Computed values

Compound & Space group & experiment & Functional & Remark & Result \\
\hline
löllingite-type RuAs2 & - & volume = 16.61 Å³/atom (diffraction) & PET-MAD-S 1.6 (machine-learned potential) & - & average volume per atom 16.9 Å³ per atom \\
Pd9FeMn2 & #123 & - & PBE & doubtful & electronic DOS in a window of about ±0.4 eV centered on the Fermi energy 0.810 states/eV per atom; spin polarisation in the vicinity of the Fermi level -14.22 % \\
Sn2SSe3 & #156 & - & PBE+D3(BJ) & - & average volume per atom 24.8 Å³ per atom \\
N-melilite La2Si3N4O3 & - & - & PBE & - & average volume per atom 13.2 Å³ per atom \\